Calculated properties

When an As(Te) center in ordered HgS0.5Te0.5 in No. 160 (1 in 7) is calculated with DFT (r2SCAN), the DOS near E_F (about ±0.4 eV) is 0.180 states/eV per atom.
When a (0 1 0) slab of ordered In0.5Ga0.5N in No. 8 (8.4 Å film) is calculated with SCAN, the electron affinity is 4.67 eV.
When monoclinic gallium oxide is calculated with DFT (LDA), the volume is 10.2 Å³ per atom. In experiments on it, the volume is 10.44 Å³/atom (273 K, diffraction).
When a (11-20) slab of EuGe2-type strontium digermanide (8.2 Å film) is calculated with DFT (r2SCAN), the workfunction is 3.56 eV.
We ran DFT (PBE) on ZrWS2 in Pmm2 and found that its DOS near E_F (about ±0.4 eV) is 0.541 states/eV per atom.
We ran DFT (PBE) on a P(S) center in Tl3SbS3 in No. 160 (1 in 12) and found that its total spin moment m_s of the cell is 1 μB and its largest atomic spin magnetic moment is 0.590 μB.
When the (110) surface of zinc-blende GaAs in F-43m (12.1 Å film) is calculated with DFT (PBEsol) (remark: doubtful), the calculated VBM–CBM gap is 0.85 eV. As measured, bulk GaAs (F-43m) has a band gap of 1.42 eV (298 K, direct).
When Sn substituting for Sb (site 3 of 4) in a sheet of Sb4S3SeTe2 (1 in 16) is calculated with DFT (PBE), the largest atomic spin magnetic moment is 0.137 μB.
When Cd12S10TeSe in P1 is calculated with MS2, the calculated VBM–CBM gap is 1.09 eV.
When ZrSi2GeO8 in No. 10 is calculated with MACE-MPA-0 (machine-learned potential), the formation energy from the elements is -2.60 eV per atom.
We ran HSE06@PBE on the (001) surface of GeSiO4 in P21/c (9.4 Å film) and found that its valence band maximum below the vacuum level is 8.51 eV.
When Lu8Te (lutetium telluride) in No. 189 is calculated with SevenNet-0 (machine-learned potential), the volume is 28.8 Å³ per atom. When it is measured, the volume is 28.74 Å³/atom (diffraction).
When GST124 in No. 160 is calculated with r2SCAN+rVV10, the calculated E_g^dir is 0.178 eV.
We ran DFT (r2SCAN) on the (11-20) surface of SrMn2P2 in P-3m1 (3.8 Å film) and found that its net magnetic moment μ is 1.43 μB per atom.
We ran DFT (LDA) on an In(Sn) center in cubic Sn2K2O3 (1 in 8) (remark: doubtful) and found that its calculated widest gap in the density of states around E_F is 0.770 eV.
When a (11-20) slab of ordered Cd0.8Hg0.2S in No. 160 (8.4 Å film) is calculated with DFT (LDA), the valence band maximum below the vacuum level is 6.04 eV.
When a (0 1 0) slab of monoclinic sodium hydroxide in No. 11 (6.7 Å film) is calculated with r2SCAN+D4 (remark: doubtful: it includes the strain energy of another functional's geometry), the specific surface energy is 0.56 J m-2.
When a P(Ga)[0] center in wurtzite gallium phosphide (under -1.5% of biaxial strain in the (0001) plane, 36-atom cell, P-rich) is calculated with DFT (LDA) (remark: doubtful: it includes the strain energy of another functional's geometry), the formation enthalpy is 1.75 eV.
When Ag3PO4 in P-43n is calculated with MACE-MPA-0 (machine-learned potential), the volume is 14.4 Å³ per atom. As measured, it has a volume of 13.68 Å³/atom (diffraction).
We ran WC on MgCuAl2 in Cmcm and found that its DOS near E_F (about ±0.4 eV) is 0.271 states/eV per atom.
We ran HSE06@PBE on a (1 0 0) slab of cotunnite (lead chloride) in No. 62 (11.3 Å film) and found that its calculated E_g^dir is 3.882 eV. As measured, PbCl2 (Pnma) has a band gap of 4.86 eV (probably a direct gap, at an unstated temperature, from optical spectra, on microcrystals embedded in NaCl).
When theta-TaN in P-6m2 is calculated with DFT (r2SCAN) (remark: doubtful: it includes the strain energy of another functional's geometry), the formation energy from the elements is -1.35 eV per atom. In the lab, TaN (phase not stated) shows a formation enthalpy of -252.4 kJ/mol, or -1.308 eV/atom (298 K).
We ran DFT (PBE) on TiNbN2 (titanium niobium nitride) in No. 156 and found that its volume is 12.7 Å³ per atom.
We ran DFT (PBEsol) on the Ti-Zn-Sn compound Ti6ZnSn in No. 187 and found that its calculated HOMO-LUMO energy gap ΔE_HL is 0.000 eV.
When a (001) thin film of strontium sulfide (about 9 Å thick, with Pb for the outermost Sr) is calculated with PBE+D3(BJ), the electron affinity is 3.26 eV.
We ran DFT (PBEsol) on a Cr(Mo) center (site 3 of 3) in Mo3WSeTe7 in No. 156 (1 in 12) (remark: doubtful: it includes the strain energy of another functional's geometry) and found that its substitution energy E_sub is 0.71 eV.
We ran DFT (LDA) on an O(i)[0] center in InGa2P3 (indium gallium phosphide) in No. 119 (30-atom cell, from the pure elements) (remark: doubtful: it includes the strain energy of another functional's geometry) and found that its formation enthalpy is -1.79 eV.
We ran DFT (PBEsol) on a (0001) slab of tin dioxide in No. 152 (10.4 Å film) and found that its valence band maximum below the vacuum level is 7.38 eV. Experimentally, SnO2 (rutile, P42/mnm) has an ionisation energy of 8.5 eV.
We ran DFT (r2SCAN) on a V(Cu)[0] center in stannite-type copper zinc germanium sulfide (32-atom cell) and found that its calculated widest gap in the density of states around E_F is 1.053 eV and its calculated HOMO-LUMO energy gap ΔE_HL is 0.000 eV. In the lab, undoped Cu2ZnGeS4 (stannite, I-42m) shows a band gap of 2.25 eV (300 K, direct).
When a (11-20) slab of ordered AlP0.5As0.5 in No. 160 (9.9 Å film) is calculated with PET-OMat-S (machine-learned potential), the specific surface energy is 0.77 J m-2.
When a 2D sheet of WSTe in No. 164 (2 layers) is calculated with DFT (r2SCAN), the valence band maximum below the vacuum level is 3.65 eV.
When TiZrO4 in P21/c is calculated with MACE-MPA-0 (machine-learned potential), the volume is 11.9 Å³ per atom.